Calculated properties

Q: What does vdW-DF-cx give for RhCo7 (Fmmm)?
A: The magnetic moment is 1.52 Bohr magnetons per atom.

Task: estimate the GLLB-SC result for MgZn2S2Se (Imm2).
Answer: hole effective mass (harmonic mean over directions) 0.544 mₑ

Q: What does MACE-MPA-0+D3(BJ) (machine-learned potential) give for YSc2Al2N5 (R3m)?
A: The atomic volume is 10.6 A^3/atom.

Q: What does GGA-PBEsol give for Ca2GeO4 (dicalcium germanate) (P21/c)?
A: The lattice constant a is 5.835 Å, the b-axis lattice constant is 8.271 Å, the c is 9.213 Å, the density is 3.640 g/cm3, the average nearest-neighbour interatomic distance is 1.915 Å and the conventional unit-cell parameter β is 117.2 °.
As measured, Ca2GeO4 (α) has a density of 3.62 g/cm³.

Q: What does r²SCAN give for Ni4GeSi3 (R3) (biaxial ε_∥ = -1.5%, (11-20) plane)?
A: The calculated energy band gap is 0.00 eV.

Task: estimate the LDA result for m-Ni4B3 (biaxial ε_∥ = +2%, (001) plane).
Answer: lattice constant a 6.386 Å, b-axis lattice constant 4.884 Å, c 7.574 Å, density 7.688 g/cm3, average nearest-neighbour interatomic distance 1.955 Å and shortest Ni–X distance (X in the first shell) 2.004 Å
In experiments on Ni4B3 (C2/c), a = 6.428, b = 4.88, c = 7.819 Å (crystal structure refinement, on the paper's own axes). In experiments on unstrained Ni4B3 (monoclinic, C2/c), the density is 7.43 g/cm³ (theoretical density).

Task: estimate the GGA-PBEsol result for B2 TiCu.
Answer: magnetic moment 0.41 Bohr magnetons per atom

Task: estimate the GGA-PBEsol result for CoPt2Ni (Cmmm).
Answer: E_f -0.08 eV per atom